Q: What does PBEsol give for trigonal In₃NPSb (space group P3m1)?
A: The elastic constant C33 is 122.0 GPa, the elastic constant C44 is 18.21 GPa, the Poisson's ratio (Hill average) is 0.342, the longitudinal speed of sound in a polycrystal is 3.983 km/s, the transverse speed of sound in a polycrystal is 1.951 km/s and the elastic Debye temperature is 224.7 K.

Q: What does rev-vdW-DF2 give for Ta substituting for Ti in TiPtSe4 (space group P-3m1) (1 in 4) (remark: doubtful: it includes the strain energy of another functional's geometry)?
A: The substitution energy is 1.12 eV.

Task: estimate the PBE result for a Br_S center (next to 4 Zn) in trigonal CdZnSSe (space group P3m1) (25% Br doping).
Answer: lattice constant a 4.195 Å, lattice constant c 13.86 Å, mean distance from the doped site to its 4 nearest neighbours 2.735 Å and change in volume per atom 6.456 %

Task: estimate the PET-MAD-S 1.6 (machine-learned potential) result for rhombohedral Na₂TaVO₆ (space group R3).
Answer: volume 11.1 Å³/atom

Q: What does r2SCAN+D3(BJ) give for an atomically thin sheet of alpha-arsenic tritelluride (2-layer stack)?
A: The cleavage energy is 0.44 J/m2.

Q: What does PBE give for a P_N center in rhombohedral TiZrN₂ (space group R3̄m) (substitution level 1/14)?
A: The lattice constant a is 3.187 Å, the lattice constant c is 15.46 Å, the mean distance from the doped site to its 6 nearest neighbours is 2.414 Å and the change in volume per atom is 4.096 %.

Q: What does HSEsol give for a N_O center (site 5 of 5) in monoclinic MgZn₄O₅ (space group Cm) (6.67% N doping)?
A: The net spin moment of the cell is 1 μB and the largest spin moment on one atom is 0.415 μB.

Task: estimate the LDA result for an atomically thin sheet of monoclinic PdTaNbS₆ (space group Cm) (2-layer stack).
Answer: work function 5.86 eV

Q: What does PBE give for monoclinic CdGa₄As₄Se (space group Cm)?
A: The lattice constant a is 7.124 Å, the lattice constant b is 4.115 Å and the lattice constant c is 17.20 Å.

Task: estimate the PET-OMAD-S (machine-learned potential) result for rhombohedral In₂AlGaS₆ (space group R3).
Answer: transverse speed of sound in a polycrystal 2.662 km/s and elastic Debye temperature 329.5 K

Q: What does PBE give for Sc substituting for Ti in TiAl (space group P-6m2) (1 in 18) (remark: doubtful: it includes the strain energy of another functional's geometry)?
A: The substitution energy is 0.28 eV.

Task: estimate the r2SCAN result for a Pb_In center in hexagonal LaPtIn (space group P6̄2m) (11.1% Pb doping).
Answer: lattice constant a 7.802 Å, lattice constant c 4.114 Å, mean distance from the doped site to its 12 nearest neighbours 3.277 Å and change in volume per atom 0.485 %

Q: What does MACE-MPA-0+D3(BJ) (machine-learned potential) give for half-Heusler TiNiSi?
A: The volume is 13.9 Å³/atom.
Experiment gives TiNiSi (Pnma) a volume of 13.19 Å³/atom (diffraction).

Task: estimate the PBE+D4 result for a Zn_In center (site 1 of 3) in trigonal In₃GaSe₂S₂ (space group P3m1) (-3% biaxial strain in the (0001) plane, 1/12 doping) (remark: doubtful).
Answer: net spin moment of the cell 0.201 μB and largest spin moment on one atom 0.019 μB

Q: What does PET-OMat-S (machine-learned potential) give for the (110) surface of Fe2Co3Ga (space group P4/mmm) (4.0 Å film)?
A: The surface energy is 1.90 J/m2.

Task: estimate the PBEsol result for the (11-20) surface of CdPbSSe (space group R3m) (4.1 Å film).
Answer: surface energy 0.25 J/m2